First-principles data

PBE+rVV10L gives NbCrCSi (R3m) (at 6 GPa) an electronic density of states near the Fermi level (within about 0.2 eV) of 0.871 states/eV per atom, an average vF of 2.625 10⁵ m/s, a spin polarization P close to the Fermi level of -15.19 % and a largest single-site spin moment (m_max) of 0.649 μB.

PET-MAD-S 1.6 (machine-learned potential) predicts that Rb2Cs2Se3S3 (Cm) has a lowest optical phonon frequency at Γ (imaginary shown as negative) of 38.71 1/cm.

DFT-PBE gives CoFePd2 (No. 25) an electronic density of states near the Fermi level (within about 0.2 eV) of 0.922 states/eV per atom, an average vF of 2.986 10⁵ m/s, a spin polarization P close to the Fermi level of -68.49 %, a largest single-site spin moment (m_max) of 2.970 μB, a directionally averaged bare plasma frequency of 5.504 eV and a (ρλ)_avg over directions of 8.815 10⁻¹⁶ Ω m².

DFT-PBE gives ordered Hf0.75Ti0.25C (No. 123) a mean atomic volume of 12.0 Å³ per atom.

DFT (LDA) gives Bi2Na2S3Se (No. 44) an E_form of -0.90 eV per atom.

PET-OMAD-S (machine-learned potential) gives YInAlSb3 (I4mm) (remark: without LO-TO splitting) an ω_max(Γ) of 196 1/cm.

MS2 gives a two-dimensional (2D) nanosheet of ordered TaSe1.5S0.5 (remark: doubtful: it includes the strain energy of another functional's geometry) an E_form of -0.89 eV per atom.

DFT-r2SCAN gives LuCuSn (P63mc) (-0.8% biaxial strain in the (10-10) plane) a c lattice constant of 7.068 Å, a crystal density of 9.755 g/cc, a mean distance to the closest neighbouring atom of 2.719 Å, a minimum first-shell distance around Sn of 2.663 Å, a distance from tin to the furthest atom in its first coordination sphere of 3.221 Å and a lattice strain Δd/d0 of the (10-10) planes of 0.507 %. In the lab, unstrained LuCuSn (P63mc) shows a = 4.464, c = 7.09 Å (powder and single-crystal XRD).

optB86b-vdW predicts that W2CsO6 (No. 227) (remark: doubtful: it includes the strain energy of another functional's geometry) has an E_form of -2.36 eV per atom.

SevenNet-0 (machine-learned potential) predicts that TiCuCaO4 (No. 107) has a mean atomic volume of 11.1 Å³ per atom.

MACE-MPA-0 (machine-learned potential) predicts that Fe4KCsAs4 (No. 65) has a bulk modulus of 58 GPa.

PET-OMat-S (machine-learned potential) gives Pb5Se3Te2 (C2/m) (-0.8% biaxial strain in the (0001) plane) a mean atomic volume of 31.9 Å³ per atom.

SevenNet-l3i5 (machine-learned potential) predicts that Al3Ga2InP6 (No. 8) has a bulk modulus of 72 GPa.

SevenNet-0 (machine-learned potential) predicts that Ni2PtFe (No. 25) has a mean atomic volume of 12.3 Å³ per atom.

DFT-PBE predicts that hcp copper (No. 194) ((11-20)-plane biaxial strain: +3%) has a mean atomic volume of 12.5 Å³ per atom. When unstrained Cu (Fm-3m) is measured, the volume is 11.81 Å³/atom (diffraction).

DFT-PBE gives MoW6Co (P-6m2) an electronic density of states near the Fermi level (within about 0.2 eV) of 1.212 states/eV per atom, a spin polarization P close to the Fermi level of -20.28 % and a largest single-site spin moment (m_max) of 0.858 μB.

DFT-PBE gives AlBP2 (No. 156) a bulk modulus of 102 GPa.

DFT-PBE gives Ti2HfN3 (No. 71) (+2.4% strain applied along the [100] axis) a distance from titanium to the furthest atom in its first coordination sphere of 2.230 Å and a mean strain normal to the load axis of -0.553 %.

rSCAN gives HgMn3Te4 (P-3m1) (spins ferromagnetic) an electronic density of states near the Fermi level (within about 0.4 eV) of 0.473 states/eV per atom, a spin polarization P close to the Fermi level of 33.15 % and a largest single-site spin moment (m_max) of 4.017 μB.

LAK predicts that InCaGe (No. 189) (remark: doubtful: it includes the strain energy of another functional's geometry) has an E_form of -0.40 eV per atom.

rigid-ion Morse (force field) gives rhombohedral barium titanium oxide (No. 160) ((0001)-plane biaxial strain: +3%) (remark: doubtful) an elastic strain energy of 25.16 meV per atom and a direction-averaged in-plane stress σip (positive for tension) of 9.926 GPa.

DFT-PBE predicts that rock-salt tin monotelluride (remark: doubtful: the gap is so narrow that the bands may be crossed or inverted) has a calculated Eg^dir of 0.024 eV. Measurements on it find a band gap of 0.18 eV.

DFT-PBE gives AlInZn (No. 99) (remark: doubtful) an average vF of 9.564 10⁵ m/s.

RPBE+D3 predicts that GaInSeTe (No. 160) ((0001)-plane biaxial strain: -2.4%) has an elastic strain energy of 9.461 meV per atom and a direction-averaged in-plane stress σip (positive for tension) of -2.055 GPa.

DFT-PBEsol predicts that CoNaCl3 (No. 63) has a mean atomic volume of 19.1 Å³ per atom.

PET-OMat-S (machine-learned potential) gives InGa2P2Sb (Imm2) a Debye temperature from elastic constants of 285.1 K.

DFT-PBE predicts that GaBi3Br3 (No. 221) has an electronic density of states near the Fermi level (within about 0.2 eV) of 0.433 states/eV per atom, an isotropic shear modulus μ (Hill approximation) of 9.01 GPa, a VRH Young's modulus of 25.02 GPa, an elastic modulus C11 of 82.22 GPa, an elastic modulus C12 of 14.96 GPa and an elastic modulus C44 of 2.07 GPa.

GFN1-xTB (tight binding) predicts that AlGa3In2N6 (No. 8) has an isotropic shear modulus μ (Hill approximation) of 41.51 GPa, a VRH Young's modulus of 108.1 GPa, a Poisson's ratio νH in the Hill approximation of 0.302, an empirically predicted hardness HV of 6.268 GPa, an aggregate compressional wave velocity VP of 5.206 km s⁻¹ and a shear sound speed (polycrystalline) of 2.774 km s⁻¹.

MACE-MPA-0 (machine-learned potential) predicts that BN (boron nitride) (No. 187) has an energy difference ΔE with respect to the wurtzite phase of 2451 meV per atom.

PBEsol+D3(BJ) predicts that beta-GaS (P63/mmc) (-1.5% biaxial strain in the (0001) plane) has a mean atomic volume of 20.2 Å³ per atom. As measured, unstrained GaS (P63/mmc) has a volume of 21.57 Å³/atom (diffraction).

AM05 predicts that h-MgO (P63/mmc) (+0.75% uniaxial strain along [0001]) has a mean atomic volume of 11.4 Å³ per atom. Experimentally, unstrained MgO (Fm-3m) has a volume of 9.34 Å³/atom (diffraction).

DFT-PBE gives Ni2LaP2 (No. 139) ([110]–[001] shear strain: +2.4%) a mean distance to the closest neighbouring atom of 2.455 Å, a minimum first-shell distance around Ni of 2.300 Å and a distance from nickel to the furthest atom in its first coordination sphere of 2.323 Å.